formula	space group	case	functional	calculated band gap [eV]	lab value
beta-H2CdO2	-	-	PBE+D3(BJ)	1.66	H2CdO2 (P-3m1): band gap 4.45 eV (nanostructure, 40 nm, optical absorption)
Pb2HfZrO6	P4/mmm	at 16 GPa	HSE06@PBE	3.50	-
B4N3As	P-6m2, hexagonal	-	HSE06	0.44	-
TiCrCSi	R3m	-1.5% uniaxial strain along [0001]	rSCAN	0.00	-